1. MoSi2-type PdTi2 (space group I4/mmm): DFT (LDA) average volume per atom 15.1 Å^3/atom; vs lab value: volume = 16.00 Å³/atom (diffraction)
2. Tl2Ga2STe3 (space group P3m1): BEEF-vdW ΔE_f -0.22 eV atom⁻¹
3. HfZrMoIr (space group F-43m): DFT-HSE06 DOS within ~0.2 eV of E_F 0.625 states/eV per atom, mean Fermi velocity ⟨v_F⟩ 5.023 10⁵ m/s, modulus of rigidity (Hill average) 94.06 GPa, VRH Young's modulus 243.8 GPa, elastic stiffness coefficient c11 375.2 GPa, elastic stiffness coefficient c12 110.8 GPa
4. ordered CuS0.5Te0.5 (space group P-4m2), (100) in-plane biaxial strain of +1.6%: DFT-r2SCAN average volume per atom 20.9 Å^3/atom